Calculated properties

crystal, space group, system, theory, remark, result, experimental value
Ba2AgAuAs2, #187, "(11-20) slab, slab thickness = 6.8 Å", r²SCAN, -, electron affinity 3.48 eV, -
La2YLuO6, P21/c, -, r²SCAN, -, lattice parameter a 5.850 angstrom; b 6.051 angstrom; c-axis length 10.27 angstrom, -
Na2AlScSe4, #10, -, r²SCAN, -, CBM effective mass 0.44 m_e, -
Ac4CoCl5, C2/m, "neutral Cl vacancy (6-fold site), 30-atom cell", PBEsol, -, N(E) within ~0.4 eV of E_F 0.443 states/eV per atom, -
Ga8Te3SeS4, #1, "neutral Te_i, 32 atoms per supercell", r2SCAN+D3(BJ), -, greatest distance moved by any host atom 0.642 angstrom, -
Cs3AlGa2Bi3H3, #146, -, LDA, -, computed energy band gap 0.00 eV, -
MgAuCu2, #139, "(100) slab, slab thickness = 7.7 Å", r²SCAN, doubtful, N(E) within ~0.2 eV of E_F 0.304 states/eV per atom, -
Li2CdSiS4, I-4, "(100) surface, 14.0 Å film", HSE06, -, "computed direct gap E_g,dir 3.783 eV", "bulk Li2CdSiS4 (orthorhombic, Pmn21): band gap 3.76 eV"
Y5AsSb4, #139, "(100) slab, slab thickness = 8.6 Å", PBEsol, -, computed energy band gap 0.00 eV, -
YPd2Sn, P63/mmc, "(10-10) surface, 11.8 Å film", PBEsol, -, surface energy 1.61 J/m², -
NaAgN2O4, #43, "(100) slab, slab thickness = 7.7 Å", PET-OMAD-S+D3(BJ) (machine-learned potential), -, surface energy 0.27 J/m², -
Ag6ZnGa5, C2/m, "neutral Ag-on-Ga antisite (next to 6 Ag and 6 Ga), 36-atom cell", PBEsol, -, N(E) within ~0.4 eV of E_F 0.327 states/eV per atom, -
ScTe, #194, "W_Sc, 6.25% W doping", PBEsol, -, N(E) within ~0.4 eV of E_F 0.685 states/eV per atom, -
Au2In2BiSb, #115, -, vdW-DF3-opt2, doubtful: it includes the strain energy of another functional's geometry, formation energy from the elements -0.07 eV atom⁻¹, -
RhAl8, #139, "(100) slab, slab thickness = 12.6 Å", r²SCAN, -, average nearest-neighbor distance 2.691 angstrom; separation of the film's two opposite outermost atomic planes 11.00 angstrom; shortest interatomic contact 2.645 angstrom, -
Hf2MoGa5, #139, "neutral Ga_Hf, 32 atoms per supercell", PBEsol, -, N(E) within ~0.4 eV of E_F 0.470 states/eV per atom, -
CoPdNi, #12, "(001) slab, slab thickness = 10.1 Å", HSE06, -, computed energy band gap 0.00 eV, -
In5GaAs3Sb3, #8, "neutral V_In (site 1 of 5), 36-atom simulation cell, with respect to the elemental phases", HSE06, doubtful: it includes the strain energy of another functional's geometry, defect formation energy 3.04 eV, -
Ta5W4Al, #123, "(110) slab, slab thickness = 4.6 Å", HSE06, doubtful: it includes the strain energy of another functional's geometry, surface energy 2.95 J/m², -
β-As2Te3, R-3m, "sheet, 3 layers", HISS+SOC, -, "computed direct gap E_g,dir 0.620 eV; directionally averaged hole effective mass (harmonic mean) 0.244 m_e", bulk As2Te3 (C2/m): band gap 0.43 eV
Hf2TiTe6, -, "neutral V_Te (next to 3 Hf) in a sheet, 27-atom simulation cell, with respect to the elemental phases", SOGGA, doubtful: it includes the strain energy of another functional's geometry, defect formation energy 2.45 eV, -
CdCN2, #166, -, PBEsol, -, average volume per atom 13.0 Å^3/atom, volume 13.10 Å³/atom (diffraction)
HfSnS4, #15, "isolated sheet, layer number N = 1", HLE17, -, E_vac − E_VBM 8.36 eV, -
ilmenite-type CuVO3, #148, -, PBEsol, -, formation energy from the elements -1.81 eV atom⁻¹, -